DFT results

LAK gives SnSi3Ge4 [Amm2] a calculated lowest direct bandgap of 0.531 eV.
GGA-PBE gives hafnium(IV) silicate [C2, #5] a mean atomic volume of 23 A^3/atom. When HfSiO4 (I41/amd) is measured, the volume is 10.73 Å³/atom (diffraction).